Computed values

Formula  Space group  Case  Theory  Remark  Result  experiment
NiPdGe₂  P2₁/m, no. 11  +1% biaxial strain in the (001) plane, other dimensions held  GGA-PBE  -  density of electronic states g(E) within roughly 0.2 eV on either side of the Fermi level 0.371 states/eV per atom; energy difference ΔE with respect to the unstrained lattice 2.509 meV/atom; half-trace of the in-plane stress tensor (compression negative) 2.737 GPa  -
Ga₃BSb₄  R3m, no. 160  -  LDA  -  density of electronic states g(E) within roughly 0.2 eV on either side of the Fermi level 0.038 states/eV per atom  -
Cu₂CdMgO₄  P4mm, no. 99  -  LDA  -  density of electronic states g(E) within roughly 0.2 eV on either side of the Fermi level 0.282 states/eV per atom  -
PbFe₃  Fm3̄m, no. 225  -  GGA-PBEsol  -  density of electronic states g(E) within roughly 0.2 eV on either side of the Fermi level 0.958 states/eV per atom; Fermi-surface average of vF 3.031 10⁵ m/s; spin polarization ratio near the Fermi energy -49.68 %; maximum site-projected spin moment 2.630 μ_B  -
B2 PdHf  -  -  r²SCAN  -  density of electronic states g(E) within roughly 0.2 eV on either side of the Fermi level 0.831 states/eV per atom; Fermi-surface average of vF 5.878 10⁵ m/s  -
Pt3Al4  C2/m  -  GGA-PBEsol  -  density of electronic states g(E) within roughly 0.2 eV on either side of the Fermi level 0.370 states/eV per atom  -
BC8 germanium  -  -  GGA-PBE  -  density of electronic states g(E) within roughly 0.2 eV on either side of the Fermi level 0.197 states/eV per atom; polycrystalline shear modulus in the Voigt-Reuss-Hill approximation 36.05 GPa; Hill-averaged Young's modulus 88.76 GPa; ν (Hill average) 0.231; Vickers hardness (empirical model) 5.444 GPa; polycrystalline longitudinal sound velocity 4.367 km s⁻¹  Ge (Fd-3m): shear modulus 56.46 GPa, Young's modulus 130 GPa, Poisson's ratio 0.207 (isotropic average of measured elastic constants), microindentation hardness 7.8 GPa, longitudinal speed of sound 5400 m/s (low frequency)
PdNiZnAg  Cm  on the lattice of PdNiAuAg  LDA  -  density of electronic states g(E) within roughly 0.2 eV on either side of the Fermi level 0.676 states/eV per atom; Fermi-surface average of vF 4.072 10⁵ m/s  -
Ni₃PtMo₄  P4/mmm, no. 123  -  GGA-PBE  -  density of electronic states g(E) within roughly 0.2 eV on either side of the Fermi level 0.900 states/eV per atom  -
ReTaSe₄  P6̄m2, no. 187  -  GGA-PBE  -  density of electronic states g(E) within roughly 0.2 eV on either side of the Fermi level 0.748 states/eV per atom  -
Pt₆GeSi₂  P6̄, no. 174  at 9 GPa  revPBE  -  density of electronic states g(E) within roughly 0.2 eV on either side of the Fermi level 0.214 states/eV per atom  -
TaHf  R3̄m, no. 166  -  GGA-PBEsol  -  density of electronic states g(E) within roughly 0.2 eV on either side of the Fermi level 1.373 states/eV per atom; Fermi-surface average of vF 5.011 10⁵ m/s  -
Nb₂CaBaO₆  Amm2, no. 38  -  GGA-PBE  -  density of electronic states g(E) within roughly 0.2 eV on either side of the Fermi level 0.264 states/eV per atom  -
MoTiCN  R3m, no. 160  on the lattice of TiZrCN  GGA-PBEsol  -  density of electronic states g(E) within roughly 0.2 eV on either side of the Fermi level 0.443 states/eV per atom; Fermi-surface average of vF 4.512 10⁵ m/s  -
Pt  Im-3m  -  GGA-PBE  -  density of electronic states g(E) within roughly 0.2 eV on either side of the Fermi level 0.959 states/eV per atom  -
PbLa₃  Pm3̄m, no. 221  -  GGA-PBE  -  density of electronic states g(E) within roughly 0.2 eV on either side of the Fermi level 1.466 states/eV per atom  -
TiGe  P-3m1  -  r²SCAN  -  density of electronic states g(E) within roughly 0.2 eV on either side of the Fermi level 0.828 states/eV per atom  -
CuCdO₂  P2₁/m, no. 11  on the lattice of CdSnO2  PBE+D3(BJ)  -  density of electronic states g(E) within roughly 0.2 eV on either side of the Fermi level 0.294 states/eV per atom  -
NbNiGe2Si2  C2  at 20 GPa  GGA-PBEsol  -  density of electronic states g(E) within roughly 0.2 eV on either side of the Fermi level 0.623 states/eV per atom  -
Al2B2N3As  R3m  at 3 GPa  PBE+D4  -  density of electronic states g(E) within roughly 0.2 eV on either side of the Fermi level 0.094 states/eV per atom  -
Nb (niobium)  -  at 3 GPa  GGA-PBEsol  -  density of electronic states g(E) within roughly 0.2 eV on either side of the Fermi level 1.464 states/eV per atom; Fermi-surface average of vF 5.800 10⁵ m/s; unscreened plasma energy averaged over polarisation directions 9.552 eV; direction-averaged ρλ 3.795 10⁻¹⁶ Ω m²  Nb (Im-3m) at ambient pressure: plasma energy 7.21 eV (from infrared Drude fit, optical), product of resistivity and mean free path 3.72 10⁻¹⁶ Ω m² (the material constant of Mayadas et al.)
TiHf₂Se₄Te₂  P3m1, no. 156  +2.4% biaxial strain in the (0001) plane, other dimensions held  LDA  doubtful  density of electronic states g(E) within roughly 0.2 eV on either side of the Fermi level 0.188 states/eV per atom  -
AlB3N2As2  R3m  -  revTPSS  -  density of electronic states g(E) within roughly 0.2 eV on either side of the Fermi level 0.039 states/eV per atom  -
Ru₂SrBaO₆  Amm2, no. 38  -  r²SCAN  -  density of electronic states g(E) within roughly 0.2 eV on either side of the Fermi level 0.595 states/eV per atom  -